AlAu2CaMg (I-4m2, no. 119); PBEsol+D3; V/N 20 Å³/atom
Ru6Sn3TaZr2 (Cmmm, no. 65); PET-OMAD-S (machine-learned potential); V/N 16 Å³/atom
ordered Ga0.25Al0.25In0.5Sb (Cm, no. 8); HSE06; V/N 32 Å³/atom
m-HfO2, at 2 GPa; r2SCAN; V/N 11 Å³/atom; vs lab value: HfO2 (P21/c) at ambient pressure: volume 11.53 Å³/atom (diffraction)
BeSiP2 (I-42d); PET-OMAD-S (machine-learned potential); V/N 16 Å³/atom
Cl6MgTlY (P312, no. 149); PBEsol; V/N 29 Å³/atom
CsF6GaSn (P1, no. 1), -3.6% uniaxial strain along [001]; LDA; V/N 17 Å³/atom
InAl3P2As2 (Amm2), +2.4% uniaxial strain along [100]; PBEsol; V/N 23 Å³/atom
BGaInP3 (P6_3mc, no. 186), -3% biaxial strain in the (0001) plane; r2SCAN+rVV10; V/N 18 Å³/atom
MoNZr (P4/nmm, no. 129), +1% uniaxial strain along [110]; PBEsol; V/N 13 Å³/atom
RuO2 (P42/mnm), +1% uniaxial strain along [100]; HSE06; V/N 10 Å³/atom; vs lab value: unstrained RuO2 (P42/mnm): volume 10.45 Å³/atom (diffraction)
Br3CdCl3KSb (P1, no. 1); r2SCAN; V/N 33 Å³/atom